rSCAN predicts that CoAl (Pm-3m) (on the lattice of RhAl) (remark: doubtful) has a magnetization M of 0.28 μB/atom.

PBE predicts that cubic iron platinum (Pm3̄m) (lattice parameters set to FeCo values) has a magnetization M of 1.43 μB/atom. Experimentally, unstrained FePt (P4/mmm) has a net moment of 1.7 μB/atom.

LDA+U predicts that monoclinic cuprous chromite (C2/m) (+0.8% [001] uniaxial strain) has a magnetization M of 0.00 μB/atom.

PBE+U gives rhombohedral Ca1 Fe4 Hg1 O8 (R3m) a magnetization M of 0.71 μB/atom.

PBEsol predicts that orthorhombic Mn1 Pt1 Te2 (Imm2) (ε_biax = +2.4% in the (001) plane) has a magnetization M of 0.90 μB/atom.

PBE predicts that orthorhombic Co1 Mn1 Ni1 Pd1 (Pmmm) has a magnetization M of 1.48 μB/atom.

PBEsol predicts that FeCo2Ni (P4/mmm) has a magnetization M of 1.60 μB/atom.

PBEsol gives cubic Pt3 V1 (Pm3̄m) (lattice parameters set to VZn₃ values) a magnetization M of 0.32 μB/atom. Experimentally, unstrained Pt3 V1 (Pm-3m) has a saturation moment per atom of 0.025 μB (4.2 K, high-field magnetization to 150 kOe).

SCAN predicts that trigonal Co1 Ni5 O6 (P3̄m1) (ε_biax = -1.2% in the (0001) plane) has a magnetization M of 0.08 μB/atom.

PBEsol predicts that Heusler TiCo2Mn (Fm-3m) has a magnetization M of 1.23 μB/atom.

PBE predicts that CdMnS2 (C2/m) (+3% biaxial strain in the (001) plane) has a magnetization M of 0.00 μB/atom.

r2SCAN gives rhombohedral Mn1 W3 (R3̄m) (remark: doubtful) a magnetization M of 0.45 μB/atom.

r2SCAN predicts that orthorhombic dicobalt germanide (Pnma) has a magnetization M of 0.54 μB/atom.

mBJ predicts that BiFeO3 (P4mm) (+1.6% biaxial strain in the (001) plane, other dimensions held) has a magnetization M of 0.00 μB/atom. Experimentally, BiFeO3 (perovskite) has a saturation moment per atom of 0.01 μB (in a saturating field, 5 K, weak ferromagnetism of canted antiferromagnet, epitaxial film, SQUID magnetometry).

r2SCAN gives monoclinic Fe2 Ni1 Pt1 (C2/m) a magnetization M of 1.75 μB/atom.

PBE+D3(BJ) gives trigonal Br6 Ru1 Sb1 (P3̄1m) a magnetization M of 0.12 μB/atom.

PBEsol predicts that orthorhombic Co3 Ga2 Mn3 N2 (Pmmm) has a magnetization M of 0.21 μB/atom.

PBE gives orthorhombic Cu1 Fe2 Ni2 Pt3 (Pmmm) (remark: not the ground state) a magnetization M of 1.06 μB/atom.

r2SCAN predicts that Fe2Ga2SiO8 (C2/m) has a magnetization M of 0.00 μB/atom.

PBE predicts that orthorhombic Ni2 Pd1 (Immm) (+1.5% axial strain along [001] at fixed cross-section) has a magnetization M of 0.60 μB/atom.

r2SCAN gives orthorhombic Ba2 O6 Ru1 Ti1 (Amm2) (remark: doubtful) a magnetization M of 0.20 μB/atom.

optB86b-vdW predicts that tetragonal Co1 Ge2 S4 Zn1 (P4/mmm) (remark: doubtful) has a magnetization M of 0.12 μB/atom.

PBE+D4 predicts that cubic Cu1 Li2 Sb1 (Fm3̄m) (lattice parameters set to NaLi₂Sb values) has a magnetization M of 0.00 μB/atom.

PBE+U predicts that tetragonal La2 Mn1 O5 Sr1 (I4/mcm) has a magnetization M of 0.00 μB/atom.